First-principles data

Within rVV10, WMoSTe3 in P3m1 is found to have a calculated VBM–CBM gap of 0.3 eV.
ordered Sn0.5Ge0.5O in #129 (-0.8% isotropic strain within the (001) plane) was studied in DFT (LDA), where its volume per atom equals 14 Å^3/atom.
Within DFT (LDA), Mn2Ca3O7 in #63 (-2.4% isotropic strain within the (001) plane) is found to have a largest on-site spin moment of 2.745 Bohr magnetons.
Li7AuO4 in #166 (pressure: 16 GPa) was studied in DFT (PBE), where its hole effective mass (harmonic mean over directions) equals 1.652 m0.
rhombohedral elemental bismuth in #166 (+3% [1-100] uniaxial strain, lateral dimensions fixed) was studied in AM05, where its elastic strain energy equals 6.872 meV/atom and its uniaxial stress σ (positive in tension) equals 2.040 GPa.
ordered W0.75Mo0.25Ge0.25Si1.75 in #107 (-3% isotropic strain within the (110) plane) was studied in DFT (PBE), where its cell length a equals 4.555 angstrom, its lattice parameter c equals 15.34 angstrom, its crystallographic density D_x equals 9.572 g/cm3, its average nearest-neighbour interatomic distance equals 2.537 angstrom, its shortest Si–neighbor distance in the first coordination shell equals 2.519 angstrom and its d_max from Si to its first coordination shell equals 2.639 angstrom.
Within DFT (PBEsol), ordered Mg0.25Cd0.375Zn0.375O in #156 (remark: doubtful: the gap is so narrow that the bands may be inverted) is found to have an effective mass of electrons of 0.12 m0.
Within mBJ, hexagonal indium(III) nitride (+1.5% isotropic strain within the (10-10) plane) is found to have a calculated direct band gap of 0.697 eV. Measurements on unstrained InN (P63mc) find a band gap of 0.7 eV (photoluminescence).
A two-dimensional (2D) nanosheet of niobium oxydiiodide was studied in AM05 (remark: doubtful), where its IP equals 4.9 eV.
Within DFT (PBE), zinc-blende Si0.5Ge0.5 is found to have a total-energy difference E − E_P3m1 of -9.30 meV/atom.
rutile stannic oxide was studied in mBJ, where its effective mass of electrons equals 0.27 m0. As measured, it has an electron mass of 0.3 m_e (density-of-states).
ordered Mg0.25Cd0.5Zn0.25S in #156 (P3m1 atomic arrangement with 20% mixed pairs) was studied in MACE-MPA-0 (machine-learned potential), where its volume per atom equals 24 Å^3/atom.
Within DFT (PBE), ordered PdGe0.5Si0.5 in #6 is found to have a volume per atom of 15 Å^3/atom.
Within hybrid DFT (HSE06), ScInO3 in #194 (lattice parameters set to InGaO3 values) is found to have a calculated direct band gap of 4.671 eV.
Within PET-OMat-S (machine-learned potential), WMoSi4 in C2/m (+2% uniaxial strain along [100], other dimensions held) is found to have an elastic strain energy of 7.364 meV/atom and a uniaxial stress σ (positive in tension) of 8.437 GPa.
Sc3Hf2N3O4 in Immm was studied in DFT (LDA) (remark: doubtful: it includes the strain energy of another functional's geometry), where its ΔE_f equals -2.7 eV atom⁻¹.
Pt2IrPd3Ge3 in #6 was studied in r²SCAN+rVV10, where its mean density of states in a window of roughly ±0.2 eV centred on E_F equals 0.289 states/eV per atom.
ordered PtGe0.5Si0.5 in #6 was studied in DFT (PBE), where its crystallographic density D_x equals 13.01 g/cm3, its average nearest-neighbour interatomic distance equals 2.489 angstrom, its cell length a equals 6.162 angstrom, its cell parameter along the b axis equals 3.516 angstrom, its lattice parameter c equals 8.675 angstrom and its cell angle beta (conventional cell) equals 90.96 deg.
Within DFT (PBEsol), PtFeB2 in #38 (lattice parameters set to FeNiB2 values) is found to have an average nearest-neighbour interatomic distance of 1.917 angstrom and a mean bond length between the Pt site and its 7 nearest neighbours of 2.143 angstrom.
Within GFN1-xTB (tight binding), ordered Si0.5Sn0.5 in #194 is found to have a bulk modulus B_0 of 70 GPa.
Within DFT (PBEsol), AsSbSeTe2 in #44 is found to have a volume per atom of 27 Å^3/atom.
Within DFT (r2SCAN), Ge2Si5C5 in #8 (pressure: 16 GPa) is found to have an average nearest-neighbour interatomic distance of 1.788 angstrom.
silver monofluoride in #225 (lattice parameters set to NaF values) was studied in DFT (LDA), where its average Fermi velocity equals 2.479 10⁵ m/s, its second-order elastic constant C11 equals 299.9 GPa, its second-order elastic constant C12 equals 183.2 GPa and its second-order elastic constant C44 equals -37.15 GPa.
LaSrAgTeO6 in #216 was studied in DFT (PBE) (remark: without LO-TO splitting), where its top zone-centre optical mode equals 641 cm^-1.